Calculations on the (100) surface of Ba2In (Pnma) (15.7 Å film) with SOGGA yield a work function of 2.21 eV.
Calculations on the (110) facet of TiFeCuAl intermetallic (F-43m) (film 12.4 angstroms in thickness) with hybrid DFT (HSE06) yield a work function of 4.33 eV.
Calculations on the (100) facet of Pt2Al intermetallic (Pnma) (film 5.4 angstroms in thickness) with mBEEF (remark: doubtful: the cells may differ in a second way, such as a distortion that only some of them made, so their differences needn't come from the stated change) yield a work function of 4.85 eV.
Calculations on the (11-20) facet of barium silver silicide (BaAgSi) (P63/mmc) (film 4.4 angstroms in thickness) with DFT-LDA yield a work function of 2.68 eV.
With DFT-LDA, we obtain for a (100)-oriented Sc5SeS5 surface (C2/m) (film 10.9 angstroms in thickness) a work function of 3.74 eV.
Calculations on the (10-10) facet of Sc2ZnAl3 intermetallic (P63/mmc) (film 9.2 angstroms in thickness) with r2SCAN+rVV10 yield a work function of 3.70 eV.
With hybrid DFT (HSE06), we obtain for the (100) facet of FePt2Ga intermetallic (I4/mmm) (film 5.8 angstroms in thickness) (remark: doubtful: the cells may be in different spin or electronic states, so their differences needn't come from the stated change) a work function of 4.51 eV.
Calculations on the (100) facet of lanthanum hafnium arsenide (La4HfAs5) (I4) (film 18.8 angstroms in thickness) with TASK yield a work function of 2.55 eV.
With optPBE-vdW, we obtain for the (11-20) surface of Pd2Te3 (R-3m) (8.1 Å film) a work function of 4.79 eV.
Calculations on the (010) surface of CrPd2Au6 (C2/m) (7.9 Å film) with hybrid DFT (HSE06) (remark: not the ground state) yield a work function of 4.85 eV.
Calculations on a (110) film of Nb5Pd4As4 (about 7 Å thick, with Au for the outermost Pd) with OFR2 yield a work function of 4.62 eV.
Calculations on the (101) surface of Hf5Ru4Zn (P4/mmm) (12.6 Å film) with DFT (r2SCAN) yield a work function of 3.79 eV.
With DFT (PBEsol), we obtain for the (001) facet of PtSn4 intermetallic (P4/nbm) (film 11.2 angstroms in thickness) a work function of 4.35 eV. When PtSn4 (orthorhombic PtSn4, Ccce) is measured, the work function is 4.7 eV (film, (010) face, photoemission secondary electron cut-off).
With DFT (PBEsol), we obtain for the (100) facet of Co3NiCu3 intermetallic (I4mm) (film 6.2 angstroms in thickness) a work function of 4.51 eV.
Calculations on the (110) facet of gold gallium antimonide (Au2GaSb) (I-42d) (film 9.6 angstroms in thickness) with DFT (r2SCAN) (remark: doubtful: the cell's symmetry or starting geometry may have kept it from a lower structure) yield a work function of 4.70 eV.
With DFT (r2SCAN), we obtain for the (001) facet of copper rhodium selenide (Cu2RhSe4) (P2/m) (film 5.7 angstroms in thickness) a work function of 5.24 eV.
Calculations on a slab cut parallel to the (110) plane of ScIrGa2 intermetallic (thickness: approx. 8 Å, indexing: ordered cell) with DFT-LDA yield a work function of 3.80 eV.
Calculations on the (10-10) facet of Ti5V7 intermetallic (P-3m1) (film 12.9 angstroms in thickness) with DFT (PBEsol) yield a work function of 4.15 eV.
Calculations on a (010)-oriented Mo2Si3C5 surface (Imm2) (film 15.3 angstroms in thickness) with HSE12s yield a work function of 5.12 eV.
With BLYP, we obtain for the (101) surface of IrPtSn4 (P4/mmm) (3.7 Å film) a work function of 3.69 eV.
Calculations on a 2D sheet of VZrS2Se2 (P2/m) (layer count 1) with TASK yield a work function of 5.98 eV.
Calculations on the (110) surface of TiNiAl2 (P4/mmm) (10.0 Å film) with DFT (PBEsol) yield a work function of 4.45 eV.
Calculations on the (100) facet of yttrium platinum arsenide (YPt3As) (I4mm) (film 6.0 angstroms in thickness) with DFT (r2SCAN) yield a work function of 4.39 eV.
With DFT (r2SCAN), we obtain for a slab cut parallel to the (110) plane of TaMn intermetallic (film thickness ~13 Å) a work function of 4.75 eV.